First-principles data

DFT-PBE gives the La-Pb compound La5Pb3 in P63/mcm, hexagonal a density of 7.692 g/cm^3, a mean nearest-neighbour (NN) spacing of 3.340 Å, a lattice parameter along the a axis of 9.624 Å, a cell parameter along the c axis of 7.084 Å and an average distance from the Pb site to its 11 nearest neighbors of 3.616 Å.
DFT (LDA) gives TaNbC2 in P-6m2 a density of 9.704 g/cm^3, a mean nearest-neighbour (NN) spacing of 2.120 Å, a lattice parameter along the a axis of 3.672 Å, a cell parameter along the c axis of 4.365 Å and an average distance from the C site to its 4 nearest neighbors of 2.136 Å.
DFT-PBE predicts that Ga5AlN3Sb3 in P3m1 has a density of 5.483 g/cm^3, a mean nearest-neighbour (NN) spacing of 2.357 Å, a lattice parameter along the a axis of 3.311 Å, a cell parameter along the c axis of 24.98 Å and an average distance from the N site to its 4 nearest neighbors of 1.991 Å.
DFT-PBEsol predicts that the indium aluminum carbide InAl3C3 in P-6m2, hexagonal has a density of 4.067 g/cm^3, a mean nearest-neighbour (NN) spacing of 2.018 Å, a lattice parameter along the a axis of 3.404 Å, a cell parameter along the c axis of 9.433 Å and an Al-site bond distance averaged over the first neighbor shell of 2.028 Å.
PBE+D3(BJ) gives In2SeS in P-3m1 a density of 5.071 g/cm^3, a mean nearest-neighbour (NN) spacing of 2.597 Å, a lattice parameter along the a axis of 3.958 Å, a cell parameter along the c axis of 16.45 Å and an average distance from the In site to its 4 nearest neighbors of 2.647 Å.
DFT-PBE predicts that the hafnium niobium nitride HfNbN2 in P-6, hexagonal has a density of 10.24 g/cm^3, a mean nearest-neighbour (NN) spacing of 2.131 Å, a lattice parameter along the a axis of 5.317 Å, a cell parameter along the c axis of 5.949 Å and a Nb-site bond distance averaged over the first neighbor shell of 2.165 Å.
DFT-r2SCAN predicts that the cadmium zinc telluride CdZnTe2 in I-42d, tetragonal has a density of 5.670 g/cm^3, a mean nearest-neighbour (NN) spacing of 2.699 Å, a lattice parameter along the a axis of 6.352 Å, a cell parameter along the c axis of 12.57 Å and a shortest Cd nearest-neighbor distance of 2.834 Å.
DFT-r2SCAN gives the Li-In-Pb compound Li2InPb in Fm-3m, cubic (ε_biax = +2% in the (001) plane) a density of 6.674 g/cm^3, a mean nearest-neighbour (NN) spacing of 3.006 Å, a min. Pb–1NN distance of 3.006 Å, a d_max from Pb to its first coordination shell of 3.006 Å and an ε_zz (z normal to the (001) plane) of -1.992 %.
DFT-PBE gives Cd5SeTe4 in C2/m, monoclinic a density of 6.847 g/cm^3, a mean nearest-neighbour (NN) spacing of 2.947 Å, a lattice parameter along the a axis of 14.32 Å, a lattice constant b of 4.247 Å, a cell parameter along the c axis of 10.57 Å and an interaxial angle β in the conventional cell of 119.7 deg.
DFT-PBEsol gives Sr3VO4 in Pm-3m a density of 5.215 g/cm^3, a mean nearest-neighbour (NN) spacing of 2.468 Å, a lattice parameter along the a axis of 4.936 Å and an average distance from the Sr site to its 6 nearest neighbors of 2.468 Å.
DFT (LDA) gives AgSb2Au in Cmmm, orthorhombic a density of 10.63 g/cm^3, a mean nearest-neighbour (NN) spacing of 2.918 Å, a lattice parameter along the a axis of 3.122 Å, a lattice constant b of 5.544 Å, a cell parameter along the c axis of 9.897 Å and an average distance from the Sb site to its 10 nearest neighbors of 3.067 Å.
DFT-PBE gives Cu2NiSe3 in P-6m2 a density of 5.871 g/cm^3, a mean nearest-neighbour (NN) spacing of 2.364 Å, a lattice parameter along the a axis of 3.987 Å, a cell parameter along the c axis of 17.37 Å and an average distance from the Ni site to its 4 nearest neighbors of 2.389 Å.
DFT-PBEsol predicts that Ga5PAs4 in I-4m2, tetragonal has a density of 5.096 g/cm^3, a mean nearest-neighbour (NN) spacing of 2.426 Å, a lattice parameter along the a axis of 3.975 Å, a cell parameter along the c axis of 28.02 Å and an average distance from the Ga site to its 4 nearest neighbors of 2.432 Å.
DFT-PBEsol predicts that AgCu2Bi in F-43m has a density of 10.66 g/cm^3, a mean nearest-neighbour (NN) spacing of 2.821 Å, a lattice parameter along the a axis of 6.515 Å and an average distance from the Bi site to its 8 nearest neighbors of 2.821 Å.
DFT-PBEsol predicts that the strontium titanium tantalum oxide Sr2TiTaO6 in I4/m, tetragonal has a density of 6.689 g/cm^3, a mean nearest-neighbour (NN) spacing of 2.117 Å, a lattice parameter along the a axis of 5.587 Å, a cell parameter along the c axis of 7.954 Å and an average distance from the Sr site to its 8 nearest neighbors of 2.726 Å.
DFT-PBE predicts that the zirconium cobalt silicide ZrCoSi2 in Pmn21, orthorhombic has a density of 5.988 g/cm^3, a mean nearest-neighbour (NN) spacing of 2.439 Å, a lattice parameter along the a axis of 3.831 Å, a lattice constant b of 5.759 Å, a cell parameter along the c axis of 5.187 Å and an average distance from the Co site to its 7 nearest neighbors of 2.440 Å.
Experiment gives AlSb (cubic, F-43m) a density of 4.26 g/cm³ (298 K). DFT-PBEsol predicts that wurtzite aluminium antimonide has a density of 4.242 g/cm^3, a mean nearest-neighbour (NN) spacing of 2.662 Å, a lattice parameter along the a axis of 4.338 Å, a cell parameter along the c axis of 7.145 Å and an average distance from the Sb site to its 4 nearest neighbors of 2.664 Å.
DFT-PBE predicts that Ti2V2Si3Hf in Pm, monoclinic has a density of 6.379 g/cm^3, a mean nearest-neighbour (NN) spacing of 2.540 Å, a lattice parameter along the a axis of 5.192 Å, a lattice constant b of 4.351 Å, a cell parameter along the c axis of 5.316 Å and an interaxial angle β in the conventional cell of 93.78 deg.
DFT-PBEsol gives the indium gallium phosphide In3GaP4 in P-43m, cubic (-2.4% uniaxial strain parallel to [110]) a density of 4.713 g/cm^3, a mean nearest-neighbour (NN) spacing of 2.431 Å, a min. P–1NN distance of 2.370 Å, a d_max from P to its first coordination shell of 2.533 Å and a mean transverse normal strain of 0.645 %.
When BaSnO3 (Pm-3m) is measured, the density is 7.23 g/cm³ (calculated from lattice parameter). DFT-PBE gives barium metastannate in Imma, orthorhombic a density of 6.919 g/cm^3, a mean nearest-neighbour (NN) spacing of 2.260 Å, a lattice parameter along the a axis of 5.910 Å, a lattice constant b of 8.358 Å, a cell parameter along the c axis of 5.910 Å and an average distance from the Sn site to its 6 nearest neighbors of 2.089 Å.
DFT-PBE gives the Pt-Cd-Pb compound PtCdPb in P4/nmm, tetragonal a density of 11.67 g/cm^3 and a mean nearest-neighbour (NN) spacing of 2.870 Å.
DFT-PBE gives the Fe-Mn compound FeMn3 in Pm-3m, cubic (remark: doubtful) a density of 8.652 g/cm^3, a mean nearest-neighbour (NN) spacing of 2.465 Å, a lattice parameter along the a axis of 3.486 Å and an average distance from the Mn site to its 12 nearest neighbors of 2.465 Å.
PBE+D3(BJ) predicts that In8Te3Se3S2 in P3m1, trigonal has a density of 5.403 g/cm^3, a mean nearest-neighbour (NN) spacing of 2.701 Å, a lattice parameter along the a axis of 4.109 Å, a cell parameter along the c axis of 33.69 Å and an average distance from the In site to its 4 nearest neighbors of 2.729 Å.
DFT-PBEsol gives In2Ga2As3Bi in P3m1 a density of 6.048 g/cm^3, a mean nearest-neighbour (NN) spacing of 2.582 Å, a lattice parameter along the a axis of 4.237 Å, a cell parameter along the c axis of 14.18 Å and an average distance from the Bi site to its 4 nearest neighbors of 2.798 Å.
DFT-r2SCAN gives Pb2SSe in P4/mmm, tetragonal a density of 7.754 g/cm^3, a mean nearest-neighbour (NN) spacing of 3.038 Å, a lattice parameter along the a axis of 4.296 Å, a cell parameter along the c axis of 6.096 Å and a shortest Pb nearest-neighbor distance of 3.038 Å.
DFT-PBEsol gives the hafnium tantalum nickel silicide HfTaNiSi2 in I-4m2, tetragonal a density of 10.18 g/cm^3, a mean nearest-neighbour (NN) spacing of 2.475 Å, a lattice parameter along the a axis of 3.786 Å, a cell parameter along the c axis of 10.80 Å and an average distance from the Ta site to its 8 nearest neighbors of 2.565 Å.
DFT-PBEsol predicts that Ba3SrTaNbS9 in P3m1 has a density of 4.420 g/cm^3, a mean nearest-neighbour (NN) spacing of 2.580 Å, a lattice parameter along the a axis of 6.882 Å, a cell parameter along the c axis of 9.727 Å and a S-site bond distance averaged over the first neighbor shell of 2.445 Å.
In the lab, AuV3 (Pm-3n) shows a = 4.883 Å (A15). DFT-PBEsol predicts that Cr3Si-type AuV3 has a density of 10.45 g/cm^3, a mean nearest-neighbour (NN) spacing of 2.475 Å, a lattice parameter along the a axis of 4.808 Å and an average distance from the Au site to its 12 nearest neighbors of 2.688 Å.
DFT-PBEsol predicts that the mercury zinc telluride HgZnTe2 in P-4m2, tetragonal has a density of 6.956 g/cm^3, a mean nearest-neighbour (NN) spacing of 2.687 Å, a lattice parameter along the a axis of 4.441 Å, a cell parameter along the c axis of 6.307 Å and an average distance from the Hg site to its 4 nearest neighbors of 2.804 Å.
When TiS2 (P-3m1) is measured, the density is 3.22 g/cm³ (hexagonal) and a = 3.407, c = 5.697 Å (X-ray powder diffraction). PBE+D3(BJ) gives titanium disulphide in P-3m1, trigonal a density of 3.458 g/cm^3, a mean nearest-neighbour (NN) spacing of 2.408 Å, a lattice parameter along the a axis of 3.355 Å, a cell parameter along the c axis of 5.517 Å and an average distance from the Ti site to its 6 nearest neighbors of 2.408 Å.
In the lab, Al (Fm-3m) shows a density of 2.71 g/cm³ (fcc) and a = 4.049 Å (cubic, 300 K). DFT-PBE predicts that fcc aluminium has a density of 2.726 g/cm^3, a mean nearest-neighbour (NN) spacing of 2.854 Å, a lattice parameter along the a axis of 4.036 Å and an average distance from the Al site to its 12 nearest neighbors of 2.854 Å.
DFT-PBE predicts that CdIBr in P4/nmm, tetragonal has a density of 5.334 g/cm^3, a mean nearest-neighbour (NN) spacing of 3.164 Å, a lattice parameter along the a axis of 5.209 Å, a cell parameter along the c axis of 7.324 Å and an average distance from the Cd site to its 8 nearest neighbors of 3.185 Å.